Computed values

compound & symmetry & lab value & method & atomic volume [A^3/atom] \\
\hline
orthorhombic Ag₂CuO₂ & Immm, orthorhombic & - & DFT-HSE06 & 13.6 \\
tetragonal NdTiGe & P4/nmm, tetragonal & volume 22.06 Å³/atom (diffraction) & DFT-PBE & 22.7 \\
Cu2Mn2OSe2 & I4/mmm & - & DFT-r2SCAN & 15.9 \\
monoclinic Na₂Ni(SO₄)F₂ & C2/m, monoclinic & - & DFT-r2SCAN & 12.4 \\
orthorhombic cyanogen chloride & Pmmn, orthorhombic & volume 21.63 Å³/atom (diffraction) & r2SCAN+D4 & 19.8 \\
orthorhombic Na₂FePo₂ & Ibam, orthorhombic & - & r2SCAN+rVV10 & 29.5 \\
tetragonal LiLuGeO₄ & I4̄, tetragonal & - & DFT-r2SCAN & 11.1 \\
rhombohedral EuTh₂As₂ & R3̄m, rhombohedral & - & DFT-r2SCAN & 30.2 \\
monoclinic NaV₃Se₄ & C2/m, monoclinic & - & r2SCAN+rVV10 & 19.0 \\
ScCr2Al4 & I4/mmm & - & DFT-r2SCAN & 16.1 \\
tetragonal Ta₄VSiB₂ & I4/mcm, tetragonal & - & DFT-PBE & 13.5 \\
tetragonal BeAl₂S₄ & I4̄2m, tetragonal & - & DFT-r2SCAN & 19.2 \\
orthorhombic SiTeS & I2₁2₁2₁, orthorhombic & - & DFT-r2SCAN & 28.7 \\
orthorhombic Li₂BeCl₄ & Ama2, orthorhombic & - & DFT-PBE & 23.2 \\
La2CoO4 & I4/mmm & La2CoO4 (Cmce): volume 13.50 Å³/atom (diffraction) & PBE+U & 14.8 \\
rhombohedral MgVS₂ & R3̄m, rhombohedral & - & DFT-HSE06 & 16.9 \\
NaLiBeO2 & Pbcm & - & r2SCAN+rVV10 & 10.5 \\
tetragonal KMgBi & P4/nmm, tetragonal & - & DFT-HSE06 & 33.7 \\
orthorhombic K₂LiCuTe₂ & Ibam, orthorhombic & - & DFT-PBE & 29.0 \\
orthorhombic ScNiB₂ & Pnma, orthorhombic & - & DFT-r2SCAN & 10.2 \\
tetragonal Gd₂Rh₄CdPb & P4/mmm, tetragonal & - & DFT-r2SCAN & 18.5 \\
cubic RbTlSe & F4̄3m, cubic & - & r2SCAN+rVV10 & 38.4 \\
4H-BaRuO3 & P63/mmc & BaRuO3 (R-3m): volume 13.78 Å³/atom (diffraction) & DFT-PBE & 13.8 \\
Ti3HgN & Cmcm & - & DFT-r2SCAN & 14.7 \\